First-principles data

antifluorite K2ReBr6 (space group Fm-3m), +1.2% biaxial strain in the (001) plane by r²SCAN (remark: not the ground state) -> density 4.279 g/cm³, average nearest-neighbour interatomic distance 2.782 Å, shortest Br nearest-neighbour distance 2.517 Å, longest Br–neighbour distance in the first coordination sphere 2.524 Å, strain perpendicular to the (001) plane -1.256 % [experimental value: unstrained K2ReBr6 (J1_1 type, Fm-3m): density = 4.4 g/cm³ (X-ray density)]
hafnium tin oxide HfSnO₄ (space group Pmc2₁), same cell size and shape as HfTiO₄ by PBE+U -> conduction-band effective mass 0.68 m_e
manganese cadmium oxide MnCd₃O₄ (space group Pm-3m) by PBE (remark: not the ground state) -> formation energy from the elements -1.0 eV atom⁻¹
cobalt phosphide Co₂P (space group Fm-3m) by PET-OMat-S (machine-learned potential) -> softest optical mode frequency at q = 0 (negative if unstable) 291.7 cm⁻¹
Bi₃SbTe₆ (space group R3m), under biaxial strain of -1% in the (001) plane by PET-OMat-S+D3(BJ) (machine-learned potential) -> E_strain 1.006 meV atom⁻¹, ⟨σ∥⟩ (tension positive) -0.481 GPa
lead zirconium oxide Pb₃ZrO₅ (space group I4/mcm) by RPBE+U -> hole eff. mass (directional harmonic avg.) 0.516 m_e
Hf2Mo2C3 (space group R3m), +2% biaxial strain in the (11-20) plane by PET-MAD-S 1.6 (machine-learned potential) -> E_strain 13.04 meV atom⁻¹, ⟨σ∥⟩ (tension positive) 8.229 GPa
ordered Hf₀.₅Zr₀.₅O₂ (space group Pmmn) by PBEsol (remark: doubtful: it includes the strain energy of another functional's geometry) -> formation energy from the elements -3.6 eV atom⁻¹
CdBrI (space group P-4m2), same cell size and shape as HgBrI by PBE+D3(BJ) -> average nearest-neighbour interatomic distance 2.727 Å, average distance from the Cd site to its 4 nearest neighbors 2.727 Å
zirconium sulfide ZrS₂, sheet, +0.75% uniaxial strain along the shortest lattice vector by PBE0@PBE -> theoretical minimum direct band gap 3.493 eV
ordered W₀.₃₇₅Mo₀.₆₂₅N (space group Cm), under biaxial strain of +3% in the (001) plane, other dimensions fixed by r²SCAN -> density of states N(E) averaged over approximately EF ± 0.4 eV 0.356 states/eV per atom
rutile TiO₂, under biaxial strain of +0.75% in the (100) plane by PBE -> volume 11 Å³ per atom [experimental value: unstrained TiO2 (P42/mnm): volume = 10.41 Å³/atom (diffraction)]
strontium lead zirconium oxide Sr₂PbZrO₆ (space group Fm-3m) by r²SCAN -> theoretical minimum direct band gap 3.276 eV
barium copper sulfide Ba₂CuS₃ (space group P-6), pressurized to 3 GPa by PBE -> lattice parameter a 7.125 Å, unit-cell edge length c 4.444 Å, density 3.692 g/cm³, average nearest-neighbour interatomic distance 2.451 Å, shortest Ba nearest-neighbour distance 2.929 Å, longest Ba–neighbour distance in the first coordination sphere 3.077 Å
SrZn2Sb2 (space group P-3m1), +3% uniaxial strain along [11-20] by r²SCAN -> volume 28 Å³ per atom [experimental value: unstrained SrZn2Sb2 (P-3m1): volume = 27.06 Å³/atom (diffraction)]
InB₃As₄ (space group P-43m) by CHGNet 0.3.0 (machine-learned potential) -> volume 17 Å³ per atom
lead hafnium hydride PbHfH₆ (space group R-3m) by PET-OMat-S (machine-learned potential) -> formation energy from the elements 0.1 eV atom⁻¹
ordered Cd₀.₅Zn₀.₅S (space group P-4m2), same cell size and shape as CdZnSe₂ by Stillinger-Weber (force field) -> elastic stiffness constant C44 41.36 GPa, Hill-averaged Poisson ratio 0.219, aggregate compressional wave velocity VP 5.019 km s⁻¹, transverse wave speed cT in a polycrystalline solid 3.009 km s⁻¹, θD from elastic constants 338.5 K
lithium aluminum oxide LiAlO₂ (space group R3m) by GW (G0W0@PBEsol) -> theoretical VBM–CBM gap 7.9 eV
ordered In₀.₅Ga₀.₅Te (space group I222), under biaxial strain of +2% in the (010) plane by PBEsol -> lattice parameter a 6.981 Å, lattice parameter b 7.987 Å, unit-cell edge length c 8.362 Å, density 6.265 g/cm³, average nearest-neighbour interatomic distance 2.873 Å, shortest Te nearest-neighbour distance 2.672 Å
Tl₂TeI₆ (space group Fm-3m) by r²SCAN (remark: doubtful) -> hole eff. mass (directional harmonic avg.) 0.839 m_e
rhombohedral Ni₃S₂ by PBEsol -> lattice parameter a 5.637 Å, unit-cell edge length c 7.002 Å, density 6.209 g/cm³, average nearest-neighbour interatomic distance 2.217 Å, shortest Ni nearest-neighbour distance 2.217 Å, longest Ni–neighbour distance in the first coordination sphere 2.494 Å [experimental value: a = 5.746, c = 7.134 Å (heazelwoodite, rhombohedral), density = 5.82 g/cm³ (heazlewoodite)]
SiGe (space group P63/mmc), -1.2% uniaxial strain along [11-20] by PBEsol -> softest optical mode frequency at q = 0 (negative if unstable) 58.40 cm⁻¹
intermetallic AgCuAl₂ (space group P3m1) by PBE+D3 -> density of states N(E) averaged over approximately EF ± 0.2 eV 0.268 states/eV per atom, ⟨vF⟩ 8.641 10⁵ m/s
Tl₅RbCl₅Br (space group Pmmm), under biaxial strain of -0.8% in the (001) plane by PBE (remark: doubtful) -> hole eff. mass (directional harmonic avg.) 0.502 m_e
ordered Ge₀.₆₂₅Si₀.₃₇₅ (space group P3m1), under biaxial strain of +1.5% in the (0001) plane by PBE -> volume 23 Å³ per atom
WSe2, sheet by PBEsol -> theoretical VBM–CBM gap 1.7 eV
hcp Cu by PBEsol -> volume 11 Å³ per atom [experimental value: Cu (Fm-3m): volume = 11.81 Å³/atom (diffraction)]
Mg₃SeTe₂ (space group Immm) by PBEsol -> volume 24 Å³ per atom
indium aluminum gallium antimonide In₄AlGaSb₆ (space group P3m1), under biaxial strain of -0.8% in the (0001) plane by PBE -> lattice parameter a 4.567 Å, unit-cell edge length c 45.15 Å, density 5.238 g/cm³, average nearest-neighbour interatomic distance 2.774 Å, shortest Ga nearest-neighbour distance 2.700 Å, longest Ga–neighbour distance in the first coordination sphere 2.754 Å
intermetallic W₇Re (space group P-4m2) by r²SCAN+SOC (remark: doubtful) -> density of states N(E) averaged over approximately EF ± 0.2 eV 0.487 states/eV per atom
cesium cobalt zinc chloride Cs₆CoZnCl₁₀ (space group I-42m), uniaxial strain ∥ [110]: -0.8% by PBEsol -> average Poisson strain 0.197 %